DFT (PBEsol) predicts that CrB-type NbB (Cmcm) (+0.8% biaxial strain in the (001) plane) has a lowest optical phonon frequency at Γ (imaginary shown as negative) of 221.8 cm-1.
vdW-DF3-opt1 gives orthorhombic yttrium scandate (Imma) (at a pressure of 10 GPa) a volume of 12 A^3/atom.
DFT (PBEsol) gives tetragonal BGaP<sub>2</sub> (P-4m2) a stiffness matrix element C33 of 228.3 GPa, a stiffness matrix element C44 of 100.5 GPa, a VRH Poisson's ratio of 0.211, an empirically predicted hardness H<sub>V</sub> of 12.67 GPa, an aggregate compressional wave velocity V<sub>P</sub> of 7.738 km s⁻¹ and a speed of sound (shear waves, polycrystal) of 4.684 km s⁻¹.
N12 predicts that monoclinic Al<sub>4</sub>AsBi<sub>2</sub>Sb (P2/m) (at a pressure of 1 GPa) has a calculated energy gap of 0.0 eV.
DFT (PBEsol) predicts that triclinic Al<sub>2</sub>As<sub>4</sub>Ga<sub>3</sub>InP<sub>2</sub> (P1) has a heat of formation of -0.4 eV atom⁻¹.
PET-OMAD-S (machine-learned potential) predicts that orthorhombic CuTa<sub>4</sub> (Fmmm) has an incompressibility of 177 GPa.
HSE06 hybrid DFT predicts that monoclinic AuBiMg (C2/m) (lattice parameters set to AgMgBi values) has a calculated energy gap of 0.0 eV.
HSE06 hybrid DFT gives tetragonal Ge<sub>2</sub>LuPd<sub>2</sub> (I4/mmm) (remark: doubtful: it includes the strain energy of another functional's geometry) a heat of formation of -0.9 eV atom⁻¹.
DFT (PBEsol) gives tetragonal Ta<sub>2</sub>TiW<sub>3</sub> (P4/mmm) (remark: without LO-TO splitting) a highest Γ-point phonon frequency of 275 cm-1.
DFT (PBEsol) gives rhombohedral Co<sub>2</sub>Ge<sub>2</sub>Ni (R3m) (at a pressure of 12 GPa) a lowest optical phonon frequency at Γ (imaginary shown as negative) of 155.1 cm-1.
DFT-LDA gives orthorhombic FeRe<sub>2</sub>Sn<sub>3</sub> (Cmmm) a heat of formation of 0.2 eV atom⁻¹.
DD-RSH-CAM gives chalcopyrite AgAlSe2 (I-42d) (-1% uniaxial strain along [100]) a calculated direct gap E<sub>g</sub>,dir of 2.827 eV. As measured, unstrained AgAlSe2 (I-42d) has a band gap of 2.55 eV.